Simulation summary

Ga2PAs (P3m1), (11-20) surface, 3.9 Å film by DFT-PBEsol -> E$_{vac}$ − E$_{VBM}$ 5.67 eV
hexagonal AuAg$_{3}$(0001) surface (P6$_{3}$/mmc), 9.4 Å slab by DFT (LDA) (remark: doubtful) -> average DOS within approximately ±0.2 eV of the Fermi level 0.220 states/eV per atom
trigonal HfTeSe (P3m1), Cl substituting for Se (Cl$_\text{Se}$), 1/9 substitution by LAK (remark: doubtful: it includes the strain energy of another functional's geometry) -> substitution energy E$_{sub}$ -0.36 eV
monoclinic BiSb$_{3}$Se$_{4}$Te$_{2}$ (Pm) by PBE+D3(BJ) (remark: doubtful: the gap is so narrow that the bands may be inverted) -> CBM effective mass 0.12 m_e
trigonal ordered HfS$_{0.5}$SeTe$_{0.5}$ (P3m1), I substituting for S (I$_\text{S}$), 1/4 substitution by vdW-DF-cx (remark: doubtful) -> average DOS within approximately ±0.4 eV of the Fermi level 0.243 states/eV per atom
cubic Na$_{6}$CdBr$_{8}$ (Fm$\bar{3}$m) by SevenNet-l3i5+D3(BJ) (machine-learned potential) -> cell volume per atom 27.1 Å³/atom
orthorhombic ordered Sn$_{0.5}$Ge$_{0.5}$O$_{2}$(100) surface (Pmn2$_{1}$), 9.3 Å slab by PBEsol+D3(BJ) -> calculated energy band gap 0.16 eV
1T-PtSe$_{2}$, two-dimensional structure, 3-layer by rVV10 (remark: doubtful: the gap is so narrow that the bands may be crossed or inverted) -> calculated energy band gap 0.06 eV; vs measured: PtSe2 (1T trilayer, P-3m1): band gap 0.0 eV (few layers, film, 3 layers, 20 K, scanning tunneling spectroscopy)
orthorhombic CoPt$_{2}$CuAl$_{8}$ (Cmmm) by DFT-PBE -> formation enthalpy -0.42 eV atom⁻¹
rhombohedral BiI3 (R-3), sheet, 1 layer by DFT-HSE06 -> calculated direct gap E$_{g}$,dir 3.506 eV; vs measured: bulk BiI3 (R-3): smallest direct gap 1.96 eV (single crystal, spectroscopic ellipsometry)
CdI2-type HfS$_{2}$, two-dimensional structure, 3-layer by PBE0@PBE -> E$_{vac}$ − E$_{VBM}$ 7.19 eV
L12 TaCo$_{3}$, Zr substituting for Ta (Zr$_\text{Ta}$), 1/8 substitution by DFT-PBEsol -> substitution energy E$_{sub}$ 0.40 eV
monoclinic ordered InTe$_{0.25}$Se$_{0.5}$S$_{0.25}$ (Pm) by PBEsol+D3(BJ) -> calculated direct gap E$_{g}$,dir 0.362 eV
Al2NP (R-3m), neutral O interstitial, 28-atom cell by DFT-PBE -> average DOS within approximately ±0.4 eV of the Fermi level 0.141 states/eV per atom
trigonal ordered Sc$_{0.5}$Ga$_{0.5}$N(11$\bar{2}$0) surface (P3m1), 10.1 Å slab by DFT-PBEsol -> E$_{vac}$ − E$_{VBM}$ 4.39 eV
Co (Fm-3m), (110) surface, 7.4 Å film by DFT-PBE -> average DOS within approximately ±0.2 eV of the Fermi level 1.042 states/eV per atom, DOS spin polarization near E$_{F}$ -73.06 %, largest on-site spin moment 1.851 μB
orthorhombic Ca$_{2}$CuO$_{3}$(001) surface (Immm), 6.0 Å slab by r2SCAN+D3(BJ) (remark: doubtful: it includes the strain energy of another functional's geometry) -> surface energy σ 1.15 J/m²
trigonal TaNbCN(11$\bar{2}$0) surface (P3m1), 9.0 Å slab by DFT-r2SCAN -> surface energy σ 3.07 J/m²
trigonal LaYO$_{3}$(11$\bar{2}$0) surface (P3m1), 9.5 Å slab by DFT-r2SCAN (remark: doubtful: it includes the strain energy of another functional's geometry) -> surface energy σ 1.24 J/m²
tetragonal FeTe (P4/nmm), neutral Fe vacancy (V$_\text{Fe}$), 32 atoms/cell by rev-vdW-DF2 -> average nearest-neighbor outward relaxation at the defect site -0.040 angstrom, largest displacement of a host atom 0.109 angstrom
GdCoNi4 (Cmmm, no. 65) by DFT-PBEsol -> magnetic moment per atom 1.60 Bohr magnetons per atom
Rb3Bi (P63/mmc), neutral Bi vacancy, 24-atom cell by DFT-PBE -> average nearest-neighbor outward relaxation at the defect site 0.142 angstrom, largest displacement of a host atom 0.430 angstrom
MnAl2O4 spinel (Fd-3m), Fe substituting for Mn, 1 in 8 by DFT-r2SCAN -> calculated widest DOS gap near the Fermi level E$_{F}$ 1.954 eV, calculated gap between the highest occupied and lowest unoccupied levels 0.000 eV
Zr2Rh (I4/mcm), neutral Rh vacancy, 24-atom cell by DFT (LDA) -> average DOS within approximately ±0.4 eV of the Fermi level 1.325 states/eV per atom
monoclinic ordered Hf$_{0.75}$Zr$_{0.25}$N(010) surface (C2/m), 4.8 Å slab by DFT-PBEsol -> average DOS within approximately ±0.2 eV of the Fermi level 0.627 states/eV per atom
trigonal La$_{2}$Pd$_{4}$CdPb(10$\bar{1}$0) surface (P$\bar{3}$m1), 8.1 Å slab by DFT-PBEsol -> surface energy σ 1.32 J/m²
trigonal MoVSeTe$_{3}$ (P3m1), neutral Mo-on-Te antisite defect (Mo$_\text{Te}$) (site 3 of 3), 24 atoms/cell by rev-vdW-DF2 -> average nearest-neighbor outward relaxation at the defect site -0.175 angstrom, largest displacement of a host atom 0.179 angstrom
4H-ZnS(10$\bar{1}$0) surface, 13.3 Å slab by HSEsol -> calculated energy band gap 2.87 eV; vs measured: bulk ZnS (4H, P63mc): band gap 3.85 eV
HP3-SiS$_{2}$(110) surface, 11.4 Å slab by DFT-PBE (remark: doubtful: it includes the strain energy of another functional's geometry) -> surface energy σ 0.57 J/m²
monoclinic PdNiGeSi(010) surface (P2$_{1}$/m), 6.9 Å slab by DFT-PBEsol -> mean nearest-neighbour (NN) spacing 2.302 angstrom, film thickness t from the outermost nuclear positions 5.267 angstrom, shortest interatomic distance d$_{min}$ 2.231 angstrom
orthorhombic HfSiO$_{4}$ (Cmmm) by DFT-PBE -> calculated widest DOS gap near the Fermi level E$_{F}$ 1.894 eV, calculated gap between the highest occupied and lowest unoccupied levels 1.894 eV; vs measured: HfSiO4 (amorphous): band gap 6.0 eV
triclinic ordered Ge$_{0.5}$Sn$_{0.25}$Si$_{0.25}$O$_{2}$ (P$\bar{1}$) by DFT-PBE -> density ρ 5.840 g/cm^3, mean nearest-neighbour (NN) spacing 1.860 angstrom, cell parameter a 4.526 angstrom, b-axis lattice constant 5.359 angstrom, c-axis length 5.362 angstrom, average nearest-neighbor distance around Si (CN = 6) 1.833 angstrom